{"compound": "ZnS", "space_group": "P3m1", "system": "-3.6% biaxial strain in the (0001) plane, other dimensions held", "experiment": "unstrained ZnS (sphalerite, F-43m): band gap = 3.6 eV", "method": "DFT-r2SCAN", "calculated smallest direct gap [eV]": 2.954}
{"compound": "ZnMgGe2O6", "space_group": "R3", "method": "GW (G0W0@PBE)", "calculated smallest direct gap [eV]": 5.194}
{"compound": "normal spinel TiMg2O4", "space_group": "Fd-3m", "system": "at 7.5 GPa", "method": "DFT (LDA)", "calculated smallest direct gap [eV]": 4.647}
{"compound": "6H-CdI2", "space_group": "P-3m1", "system": "+3% biaxial strain in the (0001) plane, other dimensions held", "experiment": "CdI2 (P63mc): smallest direct gap = 3.8 eV (at an unstated temperature, by optical reflectivity, on a single crystal)", "method": "HSE06@PBE", "calculated smallest direct gap [eV]": 3.138}
{"compound": "Al4P2AsSb", "space_group": "Pmm2", "method": "DFT (LDA)", "calculated smallest direct gap [eV]": 0.687}
{"compound": "TiPbO3", "space_group": "Pm-3m", "system": "keeping the PbZrO3 lattice", "method": "WC", "calculated smallest direct gap [eV]": 1.708}
{"compound": "AlGa2In2As5", "space_group": "Cm", "system": "ε = +1.5% along [001], all other strain components zero", "method": "PBE+D3(BJ)", "remark": "doubtful: the gap is so narrow that the bands may be crossed or inverted", "calculated smallest direct gap [eV]": 0.123}
{"compound": "Ti2Si3C5", "space_group": "R3m", "method": "DFT-PBE", "calculated smallest direct gap [eV]": 1.392}
{"compound": "InGaPAs", "space_group": "R3m", "system": "+0.5% biaxial strain in the (0001) plane", "method": "DFT-PBEsol", "remark": "doubtful: the gap is so narrow that the bands may be crossed or inverted", "calculated smallest direct gap [eV]": 0.092}
{"compound": "HfZrSr2O6", "space_group": "I4/m", "system": "+3% biaxial (110) strain at constant perpendicular cell length", "method": "DFT-PBEsol", "calculated smallest direct gap [eV]": 3.704}
{"compound": "Sb2Te3", "system": "nanosheet", "method": "DFT-PBEsol", "calculated smallest direct gap [eV]": 0.759}
{"compound": "zinc-blende ZnSe", "experiment": "band gap = 2.67 eV (300 K, direct)", "method": "HSE06@PBE", "calculated smallest direct gap [eV]": 2.371}
{"compound": "Al3InNAs3", "space_group": "Cm", "system": "(001)-plane biaxial strain: +1%", "method": "HSE06@PBE", "calculated smallest direct gap [eV]": 1.114}
{"compound": "MgZnO2", "space_group": "R-3m", "system": "-0.5% uniaxial strain along [11-20]", "experiment": "MgZnO2 (alloy, P63mc): band gap = 4.5 eV (film)", "method": "HSE06+D3(BJ)", "calculated smallest direct gap [eV]": 4.046}
{"compound": "Al2PAs", "space_group": "P-4m2", "method": "DFT-HSE06", "calculated smallest direct gap [eV]": 2.139}
{"compound": "LaMgKTeO6", "space_group": "F-43m", "method": "PBE0@PBE", "calculated smallest direct gap [eV]": 4.813}